Simulation summary

HSE06 gives rhombohedral GeI2La2 (space group R-3m) a calculated Eg^dir of 0.76 eV.

r2SCAN predicts that Ac2MgTiO6 (space group P21/m) has an atomic volume of 12.8 Å³ per atom.

r2SCAN gives orthorhombic AgCuSe3Zr (space group Pmma) a magnetic moment per atom of 0.00 Bohr magnetons per atom.

r2SCAN+rVV10 gives cubic CdPtSn (space group F-43m) a spectral bandwidth of optical hyperbolicity of 0.00 eV, a CIELAB chroma C*ab of 37, a lightness in CIE L*a*b* colour space of 83, a CIELAB red–green component of 8, a b* component in CIE L*a*b* color space of 36 and a minimum plasma frequency over polarization directions of 7.69 eV.

r2SCAN, averaged at 300 K predicts that double perovskite AgAuCl6Cs2 (space group I4/mmm) has an avg. mh* of 0.638 m_e.

r2SCAN+D4 predicts that LiSi2As3 (space group Cc) has an atomic volume of 21.1 Å³ per atom.

r2SCAN predicts that trigonal Al2Ge2Nd (space group P-3m1) has a volumetric mass density of 5.27 g/cm³, a ΔE vs. competing phases of -63 meV per atom and a DOS at EF of 0.33 per eV per atom.

r2SCAN+rVV10 predicts that tetragonal AgLiTe (space group P4/nmm) has a magnetic moment per atom of 0.00 Bohr magnetons per atom.

r2SCAN predicts that orthorhombic AsLi (space group P212121) has an atomic volume of 18.6 Å³ per atom. In experiments on AsLi (P21/c), the volume is 18.01 Å³/atom (diffraction).

r2SCAN predicts that CaMg3CdB (space group P-3m1) has an atomic volume of 20.8 Å³ per atom.

PET-MAD, Reuss's bound at 300 K, on a structure that the potential relaxed and DFT didn't predicts that K4OBr2 (space group C2/m) has a Reuss-averaged bulk modulus BR at 300 K (ML potential) of 11.7 GPa.

r2SCAN predicts that hexagonal Ag4PdSr (space group P-6m2) has a r2SCAN square-wire resistivity ρ (w = 8 nm, T = 300 K) of 18.2 μΩ cm.

a learned potential, which relaxed it where DFT didn't predicts that tetragonal LaPtSn (space group I41md) has a MLIP-relaxed volume of 25.23 Å³ per atom, a MLIP formation energy of the MLIP-relaxed structure of -1.020 eV per atom and an energy above hull after MLIP-only relaxation of 112 meV per atom.

r2SCAN predicts that monoclinic B5Li3O9 (space group P21) has a strongest IR peak position (770–1250 cm⁻¹) of 865 cm-1, a fraction of the full-spectrum IR intensity in the strongest line between 770 and 1250 cm⁻¹ of 8 %, an IR intensity of the strongest mode between 770 and 1250 cm⁻¹ of 1314 km/mol per formula unit and a volume-normalised total infrared band strength in the range 770–1250 cm⁻¹ of 74.25 km/mol per Å³.

r2SCAN+U predicts that monoclinic FeLi4Ni4O9 (space group C2/m) has an atomic volume of 8.5 Å³ per atom.

PBE gives rhombohedral Cu3Mg2Zn (space group R-3m) (wavelength: 633, thickness: 10) a spectrally averaged (700–1350 nm) volume-normalised absorption of a small nanosphere in water of 2.5 μm² per μm³ and an imaginary part of the interband dielectric function averaged over 800–2500 nm of 29.7.